First-principles data

tetragonal LiH2N, +0.75% shear strain between [001] and [110]; DFT-PBEsol; mean distance to the closest neighbouring atom 1.295 Å; shortest center-to-vertex distance in the H coordination polyhedron 1.036 Å; maximum first-shell H–neighbour separation r_max 1.038 Å
3C-SiC; DFT-PBE; GH 189.8 GPa; Young's modulus E in the Hill approximation 439.5 GPa; C11 389.1 GPa; C12 126.5 GPa; C44 243.1 GPa; vs measured: shear modulus 168.3 GPa (β, cubic), Young's modulus 410 GPa (3C, polycrystal), C11 390 GPa (cubic), C12 142 GPa (zinc blende (3C, beta), quoted earlier experiment), C44 256 GPa (cubic)
InCu in Pm-3m; PW91; DOS within ~0.2 eV of EF 0.407 states/eV per atom; average band velocity magnitude at EF 11.26 10⁵ m/s
Ca2MnNiO6 in P4/mmm; PET-OMat-S (machine-learned potential); C44 48.66 GPa
K2PbSnCl6 in P4/mmm; DFT-PBEsol; ΔHf -1.42 eV atom⁻¹
Ge3SiO8 in C2, +2% biaxial strain in the (001) plane; DFT-r2SCAN; mean atomic volume 15.0 Å³ per atom
CsTlIBr in P4/mmm; DFT-PBE; mean atomic volume 49.5 Å³ per atom
cubic perovskite SrHfO3; DFT-PBEsol; mean atomic volume 13.9 Å³ per atom
Hf3Zr2S10 in P-3m1; HSE06@PBE; calculated min. direct gap 2.579 eV
SnSiO4 in C2; PBEsol+D3(BJ); average electron effective mass 1.09 m_0
Ti5TaC4 in P3m1; PET-OMat-S (machine-learned potential); ΔHf -0.69 eV atom⁻¹
α′-Ag3In in Pm-3m, -0.8% biaxial strain in the (111) plane; DFT-PBE; average band velocity magnitude at EF 11.79 10⁵ m/s; average in-plane stress (tensile positive) -0.490 GPa